First-principles data

[r²SCAN] CaIn2S4 (Fd-3m): volume = 25 A^3/atom [observed: volume = 22.33 Å³/atom (diffraction)]
[PBE] MnPO₄ (Cmcm, No. 63): magnetization M = 0.7 μB/atom